Calculated properties

* Hf2N4VZr (Pmm2, no. 25), with the lattice vectors of Hf2ZrTaN4: BLYP calculated electronic band gap 0.00 eV
* AlBN2 (Cm), -1.5% biaxial strain in the (001) plane: rev-vdW-DF2 lowest optical phonon frequency at Γ (imaginary shown as negative) 236.9 cm-1, lattice thermal conductivity (κxx + κyy + κzz)/3 at 300 K 202.2 W m⁻¹ K⁻¹, orientation-averaged phonon thermal conductivity at 300 K for isotopically pure material 208.7 W m⁻¹ K⁻¹
* 3C-SiC (F-43m), +1.5% shear strain between [110] and [001]: DD-PBE0 calculated electronic band gap 2.25 eV; vs expt.: unstrained SiC (3C, F-43m): band gap = 2.2 eV (bulk)
* AsB4P2Sb (Pmm2, no. 25), at a pressure of 20 GPa: DFT-PBEsol volume per atom 12.1 Å^3/atom
* ordered In0.8Ga0.2P (I-4, no. 82): PBEsol0+SOC calculated minimum direct band gap 2.258 eV; vs expt.: In0.8Ga0.2P (alloy, F-43m): band gap = 1.54 eV (single crystal, 300 K, direct, absorption)
* Bi4O7 (P-1), +1% biaxial strain in the (001) plane: MACE-MPA-0 (machine-learned potential) volume per atom 16.3 Å^3/atom; vs expt.: unstrained Bi4O7 (P-1): volume = 15.47 Å³/atom (diffraction)
* Ag2S2SeSiTeZn (Cm, no. 8): r2SCAN+SOC ΔEf -0.43 eV atom⁻¹
* GeO6TeZn (P312, no. 149): AK13 average electronic part of the relative permittivity 3.658, mean long-wavelength refractive index 1.913, Δn (ne − no) -0.166
* B3In2P5 (Imm2, no. 44), with the lattice vectors of Ga2B3P5: DFT-PBEsol electronic DOS in a window of about ±0.2 eV centered on the Fermi energy 0.068 states/eV per atom
* GeO4Ti (I-4m2, no. 119): DFT-r2SCAN mass per unit volume 4.628 g/cc, mean nearest-neighbor separation 1.897 Å, average nearest-neighbor distance around Ti (CN = 6) 1.954 Å, average nearest-neighbor distance around Ge (CN = 6) 1.894 Å
* AsAt3 (R-3, no. 148), at a pressure of 6 GPa: HSE06+D3 volume per atom 32.1 Å^3/atom
* alpha-platinic oxide (P6_3mc, no. 186), +2% (0001) biaxial strain: rev-vdW-DF2 volume per atom 12.1 Å^3/atom
* CuAu-ordered copper aluminum selenide (P-4m2, no. 115), under uniaxial strain of -0.8% in the [110] direction: GW (G0W0 from HSE06) calculated minimum direct band gap 2.363 eV; vs expt.: unstrained CuAlSe2 (I-42d): band gap = 2.67 eV (direct)
* germanium ditelluride (P-3m1, no. 164): r2SCAN+rVV10 (remark: without LO-TO splitting) ω_max(Γ) 168 cm-1
* CsI3Rb2 (P-3m1, no. 164): DFT (LDA) compression modulus 16 GPa
* CdCsLiS2 (I-4m2, no. 119): DFT-r2SCAN volume per atom 26.0 Å^3/atom